Calculated properties

| formula | space group | case | measured | theory | remark | result |
|---|---|---|---|---|---|---|
| ordered CdSe₀.₅S₀.₅ | Pmn2₁, orthorhombic | - | - | DFT (PBE) | - | electron effective mass m* 0.08 mₑ |
| In3La | Pm-3m | - | - | PET-OMAD-S (machine-learned potential) | - | bulk modulus B0 58 GPa |
| CaCr₂O₄ spinel | - | no spin | - | DFT (r2SCAN) | doubtful: it includes the strain energy of another functional's geometry | total energy with respect to the ferromagnetically initialized calculation 2452 meV per Cr atom |
| CdI2-type HfSe₂ | - | -0.5% biaxial strain in the (0001) plane | - | PBE+D3(BJ) | doubtful: the gap is so narrow that the bands may be inverted | directional harmonic mean hole mass ⟨1/mh*⟩⁻¹ 0.265 mₑ |
| WSiC2 | P63mc | -3% biaxial strain in the (11-20) plane, other dimensions held | - | DFT (PBEsol) | - | average nearest-neighbor distance 1.884 Å; shortest Si–neighbor distance in the first coordination shell 1.827 Å; longest Si–X distance (X = first-shell neighbor) 1.881 Å |
| orthorhombic N₂SiZn | - | at 5 GPa | - | HSE06@PBE | - | calculated minimum direct energy gap 5.390 eV |
| BiSbSe₂Te | R3m, rhombohedral | +1.5% biaxial strain in the (0001) plane | - | PBE+D3(BJ) | - | E_strain 3.034 meV/atom; avg. in-plane stress (+ = tension) 1.108 GPa |
| AlAs₃In₄P₂ | C2, monoclinic | - | - | LAK | doubtful: it includes the strain energy of another functional's geometry | ΔHf -0.5 eV/atom |
| N₆Nb₅Zr | Cmmm, orthorhombic | - | - | DFT (PBE) | - | density 8.090 g cm⁻³; average nearest-neighbor distance 2.193 Å; lattice constant a 4.419 Å; lattice constant b 13.35 Å; c lattice constant 4.452 Å; average nearest-neighbor distance at the 6-coordinate Zr site 2.214 Å |
| fcc Cu | - | - | volume 11.50 Å³/atom (diffraction) | DFT (PBEsol) | - | average volume per atom 11 Å3/atom |
| AgAlLi₂ | F4̄3m, cubic | - | volume 16.00 Å³/atom (diffraction) | DFT (r2SCAN) | - | average volume per atom 16 Å3/atom |
| Li₈O₆Zr | R3̄, rhombohedral | at 9 GPa | - | GLLB-SC | - | calculated band-gap energy 8.6 eV |
| Fe₂Ni₅Pt | Pmmm, orthorhombic | - | - | EAM (force field) | - | Hill shear modulus 63.24 GPa; aggregate Young's modulus Y (VRH) 169.3 GPa; ν_VRH 0.339; speed of sound (longitudinal, polycrystalline) 4.847 km/s; transverse elastic wave velocity in the polycrystal 2.394 km/s; Debye characteristic temperature from elastic data 356.7 K |
| HfTiO4 | I-4m2 | +0.75% shear strain between [110] and [001] | - | DFT (PBEsol) | doubtful | directional harmonic mean hole mass ⟨1/mh*⟩⁻¹ 2.552 mₑ |
| Fe₆Se₅Te | R3, rhombohedral | at 4 GPa | - | DFT (r2SCAN) | - | net magnetization 0.0 Bohr magnetons per atom |
| Ta3Co8Al | C2/m | at 3 GPa | - | DFT (PBE) | - | longest Ta–X distance (X = first-shell neighbor) 2.806 Å; change in cell volume -1.251 % |
| AlC₂Nb | P4/mmm, tetragonal | - | - | DFT (PBE) | - | average volume per atom 11 Å3/atom |
| AsGa₂In₂P₃ | R3m, rhombohedral | +3% biaxial strain in the (0001) plane, other dimensions held | - | GFN1-xTB (tight binding) | - | E_strain 19.30 meV/atom; avg. in-plane stress (+ = tension) 3.960 GPa |
| MnNiAl | P63/mmc | +1% uniaxial strain along [1-100] | - | DFT (LDA) | - | net magnetization 1.1 Bohr magnetons per atom |
| AlB₅N₆ | R32, rhombohedral | -2% biaxial strain in the (0001) plane | - | PBE+D3(BJ) | - | average volume per atom 9 Å3/atom |
| HgO₄Sn₂Zn | P4/nmm, tetragonal | - | - | rVV10 | - | density of states within about 0.4 eV of the Fermi energy 0.202 states/eV per atom |
| Ca6CP2Te | P4/mmm | - | - | MS2 | doubtful: it includes the strain energy of another functional's geometry | ΔHf -0.4 eV/atom |
| InN₃Sc₂ | P3̄m1, trigonal | - | - | SevenNet-0 (machine-learned potential) | - | bulk modulus B0 175 GPa |
| MgAg2 | Immm | -2.25% uniaxial strain along [001], other dimensions held | - | WC | - | density of states within about 0.2 eV of the Fermi energy 0.285 states/eV per atom; average Fermi velocity 12.56 10⁵ m/s |